Lu2ScAlO6 (space group R3, #146); DFT-HSE06; computed energy band gap: 6.34 eV
parascandolaite (KMgF3); vdW-DF-C09; average volume per atom: 12.9 Å³ per atom; vs observed: volume = 12.70 Å³/atom (diffraction)